Simulation summary

HfZrSi2O8 [Cm] was studied in r²SCAN, where its mean atomic volume equals 11.6 Å³/atom. Ce<sub>2</sub>ZrSe<sub>6</sub> [P-3m1, no. 164] was studied in SevenNet-0 (machine-learned potential) (remark: doubtful: it relaxed to a cell whose proportions differ from the given one's by over 8%; without LO-TO splitting), where its ω<sub>max</sub>(Γ) equals 158 cm^-1. Within WC, HgCd3S2Se2 [P3m1] (+1% biaxial strain in the (0001) plane) is found to have a computed smallest direct gap of 0.165 eV. BaCaHf2O6 [P4/mmm] was studied in BLYP, where its electron band mass equals 0.51 mₑ. Within GW (G0W0@PBE), ordered Cs<sub>0.5</sub>K<sub>0.5</sub>F [P4/mmm, no. 123] (at the lattice parameters of CsRbF<sub>2</sub>) is found to have a computed band gap of 7.94 eV. KCuNbN2 [P-4m2] (+0.8% biaxial strain in the (100) plane) was studied in GGA-PBEsol, where its mean atomic volume equals 16.9 Å³/atom. Sr<sub>4</sub>ZrTi<sub>3</sub>O<sub>12</sub> [Pmmm, no. 47] was studied in r²SCAN, where its cell parameter a equals 3.993 Å, its b-axis length equals 5.609 Å, its c equals 11.22 Å, its mass density equals 5.135 g/cm3, its nearest-neighbor distance averaged over all atoms equals 2.112 Å and its shortest Zr nearest-neighbour distance equals 1.997 Å. Within SevenNet-l3i5+D3(BJ) (machine-learned potential), La<sub>2</sub>ScAlO<sub>6</sub> [R-3, no. 148] is found to have a mean atomic volume of 12.1 Å³/atom. BiSbTe3 [R3m] (R3m order with 50% unlike pairs) was studied in revPBE+D3(BJ) (remark: doubtful: it includes the strain energy of another functional's geometry), where its total energy with respect to the P21/m-ordered phase equals 0.351 meV atom⁻¹. In the lab, unstrained YTiO3 (Pnma) shows a band gap of 0.6 eV (single crystal, 4 K, absorption onset). YTiO<sub>3</sub> [Pm-3m, no. 221] (at the lattice parameters of YAlO<sub>3</sub>) was studied in SCAN, where its computed band gap equals 0.00 eV. Measurements on SMoO6 (C2/c) find a volume of 14.02 Å³/atom (diffraction). Within GGA-PBE, SMoO<sub>6</sub> [P4/mmm, no. 123] is found to have a mean atomic volume of 11.4 Å³/atom. Within GGA-PBE, Al<sub>3</sub>Co [Pm-3m, no. 221] is found to have a lowest zone-center optical phonon frequency (negative if imaginary) of 142.1 cm^-1. Within revPBE, rock-salt germanium carbide [Fm-3m, no. 225] (remark: doubtful: it includes the strain energy of another functional's geometry) is found to have a ΔH<sub>f</sub> of 1.34 eV per atom. Within GGA-PBE, Al<sub>3</sub>AsSb<sub>2</sub> [P-4m2, no. 115] is found to have a C13 of 39.48 GPa, a C33 of 83.03 GPa and a C44 of 39.84 GPa. Within DFT-LDA, Li<sub>2</sub>SnMoO<sub>6</sub> [R-3, no. 148] is found to have a mass density of 5.287 g/cm3, a nearest-neighbor distance averaged over all atoms of 1.919 Å, a cell parameter a of 5.040 Å, a c of 13.90 Å and an avg. NN distance at the Sn site (6 neighbors) of 2.044 Å. Within GGA-PBE, Ba<sub>3</sub>HfTi<sub>2</sub>O<sub>9</sub> [P4/mmm, no. 123] (under uniaxial strain of +2% in the [001] direction) is found to have an average Poisson strain of -0.465 %. As measured, AlCu (C2/m) has a volume of 14.03 Å³/atom (diffraction). AlCu [P-6m2, no. 187] was studied in AM05, where its mean atomic volume equals 13.2 Å³/atom. IrMnS<sub>4</sub> [P2<sub>1</sub>/c, no. 14] was studied in MACE-MPA-0 (machine-learned potential) (remark: without LO-TO splitting), where its ω<sub>max</sub>(Γ) equals 377 cm^-1. luzonite Ga<sub>0.75</sub>Al<sub>0.25</sub>As [P-43m, no. 215] (ε<sub>biax</sub> = +1.2% in the (001) plane) was studied in r²SCAN, where its direction-averaged hole mass m<sub>h</sub> (harmonic mean) equals 0.147 mₑ, its E<sub>strain</sub> equals 2.407 meV atom⁻¹ and its mean in-plane stress σ<sub>∥</sub> (positive = tensile) equals 1.419 GPa. AgAu<sub>3</sub> [Pm-3m, no. 221] (at the lattice parameters of CuAu<sub>3</sub>) was studied in EAM (force field), where its incompressibility equals 216 GPa. ordered PtGe<sub>0.5</sub>Si<sub>0.5</sub> [Pmn2<sub>1</sub>, no. 31] was studied in GGA-PBE, where its electronic DOS in a window of about ±0.2 eV centered on the Fermi energy equals 0.234 states/eV per atom. Within PET-OMat-S (machine-learned potential), TiWGe<sub>2</sub>Si<sub>2</sub> [Amm2, no. 38] is found to have a lowest zone-center optical phonon frequency (negative if imaginary) of 132.7 cm^-1. A nanosheet of nickel dibromide (NiBr<sub>2</sub>) was studied in HSE, where its largest local spin magnetic moment μ<sub>spin</sub> equals 1.519 μB. ordered Ta<sub>0.5</sub>Nb<sub>0.5</sub>N [C2, no. 5] was studied in GGA-PBE, where its mean atomic volume equals 10.9 Å³/atom.